DFT (LDA) run on Ga₂NiFe₅ (#139) (remark: doubtful: it includes the strain energy of another functional's geometry) finished: enthalpy of formation = -0.11 eV per atom
DFT (LDA) run on SrInAs (P3m1) finished: effective mass of electrons = 0.20 mₑ
DFT (LDA) run on NaBrCl₂ (#194) finished: effective mass of electrons = 0.57 mₑ
GW (G0W0 from PBE) run on Ga₂Tl₂S₃Te (#156), pressure: 1.5 GPa finished: calculated smallest direct gap = 0.281 eV
PET-MAD-S 1.6 (machine-learned potential) run on w-BN (P63mc), +1.2% uniaxial strain along [11-20] finished: cell volume per atom = 5.9 A^3/atom [experiment: unstrained BN (F-43m): volume = 5.91 Å³/atom (diffraction)]
PBEsol+DMFT run on RhPtMnHf (#216) finished: calculated bandgap energy = 0.00 eV
DFT-r2SCAN run on Au3TeSe3Br (R3m) finished: cell volume per atom = 28.4 A^3/atom
MS0 run on VAg₂KO₄ (#121), pressure: 2.5 GPa finished: cell volume per atom = 14.9 A^3/atom